Relaxed structures from a DFT study of interstitial Ti in YOF (R-3m)

They can include metastable forms and reference structures, such as a clean host or a free molecule. Learned potentials proposed many of the starting structures, and made any amorphous part.

A periodic cell (F22O22TiY22, charge +1, atomic moments summing to 0.9 μB), relaxed in r2SCAN with forces of up to 0.17 eV/Å left:
67
Lattice="7.5924 -6.5752 0 -7.5924 -2.1917 6.2998 -1.8981 -7.6711 -6.2998" pbc="T T T"
F -0.002 -8.766 -5.631
Y 1.797 -9.928 -4.673
Y -1.913 -9.863 -4.552
Y 3.795 -13.12 -4.546
O -0.029 -10.982 -4.011
O 3.806 -10.872 -3.993
O -1.892 -7.666 -4.021
O 1.966 -7.721 -3.978
Ti 3.797 -8.767 -3.151
O 0.003 -13.142 -2.292
O -5.692 -9.868 -2.304
O -1.887 -9.868 -2.292
O 1.967 -9.809 -2.326
O 5.629 -9.812 -2.325
O -3.803 -6.616 -2.305
O -0.037 -6.549 -2.294
Y 0.038 -10.937 -1.764
Y -5.713 -7.685 -1.752
Y -1.909 -7.689 -1.756
Y -3.789 -10.965 -1.74
Y -0.036 -4.346 -1.746
Y 3.796 -11.061 -1.644
Y 1.772 -7.598 -1.629
Y 5.797 -7.606 -1.63
F 3.796 -8.758 -0.763
F -5.687 -12.06 -0.713
F 1.888 -12.057 -0.681
F -1.881 -12.044 -0.7
F -7.576 -8.768 -0.68
F -3.798 -8.784 -0.705
F -0.013 -8.774 -0.68
F -1.899 -5.483 -0.678
F 1.883 -5.464 -0.684
F 0.005 -2.192 -0.672
F -1.881 -14.261 0.68
F 0.015 -10.951 0.676
F -5.691 -7.666 0.675
F -1.885 -7.668 0.678
F 1.884 -7.682 0.696
F 5.689 -7.666 0.709
F -3.792 -4.365 0.701
F -0.014 -4.382 0.676
F 3.795 -4.402 0.672
F -3.795 -10.968 0.758
Y -1.77 -12.127 1.625
Y -3.794 -8.665 1.64
Y -7.555 -8.804 1.742
Y 3.792 -8.761 1.737
Y -1.877 -5.465 1.749
Y 1.887 -5.494 1.741
Y -0.035 -8.788 1.761
Y -5.68 -5.461 1.753
O -1.965 -9.917 2.323
O 1.889 -9.857 2.288
O -7.553 -6.601 2.29
O 0 -6.583 2.288
O 3.789 -6.573 2.281
O -3.786 -6.534 2.301
O -1.897 -3.282 2.301
O -3.804 -8.853 3.99
O 0.031 -8.744 4.007
O -5.698 -5.484 4.017
O -1.888 -5.482 4.015
Y -3.793 -6.605 4.543
Y -5.677 -3.288 4.548
Y 0.013 -6.561 4.556
F -1.894 -7.653 5.625
